DFT results

crystal, space group, system, experiment, theory, remark, result
S2Sb2Te, -, "two-dimensional structure, two monolayers in the same orientation, sulfur above sulfur", -, r²SCAN+rVV10, -, electron affinity 4.8 eV
Ag2InS4Sc, P2221, superlattice period 2 + 2, -, HSE, doubtful, harmonic mean of the directional hole effective masses 2.038 m0
AlCo4Fe2Ga, P4/mmm, superlattice period 1 + 1, -, WC, -, N(E) within ~0.4 eV of EF 0.465 states/eV per atom; degree of spin polarisation around EF -5.61 %; max. atomic spin moment ms 2.763 μB
B19 AuTi martensite, -, -, AuTi (Pm-3m): volume 17.23 Å³/atom (diffraction), HSE, doubtful, atomic volume 17 A^3/atom